DFT results

The neutral point defect H_i in monoclinic MgCdZnO3 (Cm) ((11-20) biaxial strain ε = +1%, 24-atom cell, relative to the pure elements) was studied in PET-OMat-S (machine-learned potential), where its defect formation energy equals 1.2 eV.

Within HSE06@PBE, a (10-11)-oriented rhombohedral Y2TeO6 surface (R-3) (d_slab = 14.7 Å) is found to have a theoretical smallest direct gap of 4.796 eV.

A neutral H interstitial in rock-salt LiCl (Fm-3m) (32-atom cell, Li-rich) was studied in vdW-DF-cx, where its defect formation energy equals 2.7 eV.

a (010)-oriented orthorhombic Hg2Zn3S4Se surface (Imm2) (d_slab = 5.9 Å) was studied in DFT-PBEsol, where its surface energy equals 0.4 J/m².

Within TPSS, the neutral point defect C_Ge (site 3 of 7) in trigonal Ge7C (P3m1) (periodic cell with 32 atoms) is found to have a density of states within about 0.4 eV of the Fermi level of 0.140 states/eV per atom.

Within DFT (LDA), a (10-10)-oriented 2H-Ag surface (d_slab = 14.9 Å) (remark: doubtful) is found to have a density of states within about 0.2 eV of the Fermi level of 0.264 states/eV per atom.

a (110)-oriented cubic HfSiO4 surface (F-43m) (d_slab = 11.7 Å) was studied in DFT (LDA) (remark: doubtful: it includes the strain energy of another functional's geometry), where its surface energy equals 1.7 J/m².

Experimentally, ZrN (Fm-3m) has a work function of 3.9 eV. a (10-10)-oriented hexagonal ZrN surface (P63/mmc) (d_slab = 11.0 Å) was studied in DFT (LDA), where its work function equals 3.8 eV.

Within DFT (LDA), a (010)-oriented oP10-FeB4 surface (d_slab = 5.3 Å) (remark: doubtful: it includes the strain energy of another functional's geometry) is found to have a surface energy of 4.3 J/m².

The point defect Mo_W (site 3 of 3) in orthorhombic NbW3Se8 (Pmm2) (1 of 6 replaced) was studied in PBE+D3(BJ), where its lattice constant a equals 3.315 Å, its lattice constant b equals 12.62 Å, its lattice constant c equals 5.743 Å, its mean distance from the doped site to its 6 nearest neighbours equals 2.537 Å and its change in volume per atom equals -0.085 %.

The neutral point defect Va_Bi in a sheet of Bi2Te3 (periodic cell with 35 atoms) was studied in DFT-PBEsol, where its height between the outermost atoms equals 7.491 Å, its mean outward shift of the defect site's first shell of neighbours equals -0.363 Å and its largest shift of a host atom equals 0.690 Å.

A (001) film of LiBr (≈14 Å thick, Li → Cu substitution at the outermost Li sites) was studied in PBE+D3(BJ), where its ionization potential equals 4.8 eV.

Within DFT-PBE, the neutral point defect Va_La in rhombohedral AlLaO3 (R-3c) (pure-element reservoirs, 40-atom supercell) (remark: doubtful: it includes the strain energy of another functional's geometry) is found to have a defect formation energy of 11.8 eV.

The (110) surface of NaAgO (F-43m) (9.9 Å film) was studied in DFT-PBE, where its work function equals 3.4 eV.

Measurements on GeS0.5Se0.5 (alloy, Pnma) find an ionisation energy of 5.6 eV (XPS). A sheet of monoclinic ordered GeS0.5Se0.5 (P21/m) (N = 4 layers) was studied in DFT (LDA), where its ionization potential equals 4.9 eV.

As measured, the (001) surface of NaCl (Fm-3m) has a surface energy of 0.3 J/m² ((001) face, extrapolated to 0 K, cleavage or contact angle). Within DFT-r2SCAN, the (001) surface of rock-salt NaCl (Fm-3m) (14.0 Å film) is found to have a surface energy of 0.2 J/m².

a (010)-oriented monoclinic ordered Mg0.25Zn0.75O surface (Cm) (d_slab = 6.5 Å) was studied in DFT-PBEsol, where its ionization potential equals 5.9 eV.

Within r2SCAN+rVV10, a neutral Ge vacancy (site 5 of 6) in SnSi5Ge6 (P3m1) (48-atom cell, from the pure elements) (remark: doubtful: it includes the strain energy of another functional's geometry) is found to have a defect formation energy of 1.0 eV.

Within DFT-HSE06, the (110) surface of chalcopyrite CuAlS2 (I-42d) (9.4 Å film) is found to have an electron affinity of 3.8 eV.

Within DFT-PBEsol, the point defect Mn_Co in fcc Co (Mn doping level: 6.25%) is found to have a density of states within about 0.4 eV of the Fermi level of 1.147 states/eV per atom, a spin polarisation near the Fermi level of -48.27 %, a net spin moment of the cell of 27.4 μB and a largest spin moment on one atom of 2.670 μB.

Within DFT-PBEsol, monoclinic AgAu4In5 (Pm) is found to have an energy of formation of -0.1 eV per atom.

As measured, TiC (B1, Fm-3m) has a formation enthalpy of -179.6 kJ/mol (298 K). Within DFT-PBEsol, zinc-blende TiC (F-43m) is found to have an energy of formation of -0.1 eV per atom.

trigonal Pb3C2Ge (P3m1) was studied in DFT-PBE, where its lattice constant a equals 3.982 Å, its lattice constant c equals 10.34 Å, its density equals 8.405 g/cm³, its mean distance to the nearest neighbour equals 2.398 Å and its shortest distance between two atoms equals 2.295 Å.

Within DFT-PBEsol, rhombohedral TiAlO3 (R3c) is found to have an energy of formation of -2.9 eV per atom.

Experiment gives Sb (rhombohedral, R-3m) a work function of 4.55 eV. a (0001)-oriented rhombohedral Sb surface (d_slab = 7.4 Å) was studied in DFT (LDA) (remark: doubtful: the k-mesh, or the interpolation on it, may be too coarse), where its work function equals 4.6 eV.

A neutral Sn-on-Te antisite in rock-salt SnTe (Fm-3m) (32-atom cell) was studied in DFT-PBE, where its theoretical gap between filled and empty levels equals 0.000 eV.

Within DFT-PBE, a (111) film of Fe3Ni (≈8 Å thick, Fe → Mo substitution at the outermost Fe sites) is found to have a density of states within about 0.2 eV of the Fermi level of 1.126 states/eV per atom, a spin polarisation near the Fermi level of -6.28 % and a largest spin moment on one atom of 1.605 μB.

Within DFT (LDA), a sheet of δ-GaSe (P63mc) (4 layers) is found to have a hole mass (harmonic mean over directions) of 1.778 m_e.

Measurements on AlNi3 (Pm-3m) find a band gap of 0 eV (Cu3Au type, a metal, no gap). L12 AlNi3 was studied in DFT-PBEsol, where its theoretical band gap equals 0.0 eV.

a (110)-oriented tetragonal Ti2SnN3Br surface (P4/mmm) (d_slab = 6.5 Å) was studied in DFT-PBE, where its work function equals 4.7 eV.

monoclinic SiO2 (C2) was studied in DFT-PBEsol, where its lattice constant a equals 7.631 Å, its lattice constant b equals 12.01 Å and its lattice constant c equals 4.938 Å.

Experiment gives GaAlO3 (alloy, R-3c) a band gap of 6.45 eV (film, XPS energy-loss onset). a (11-20)-oriented rhombohedral GaAlO3 surface (R-3) (d_slab = 7.4 Å) was studied in DFT-PBE, where its theoretical band gap equals 2.3 eV.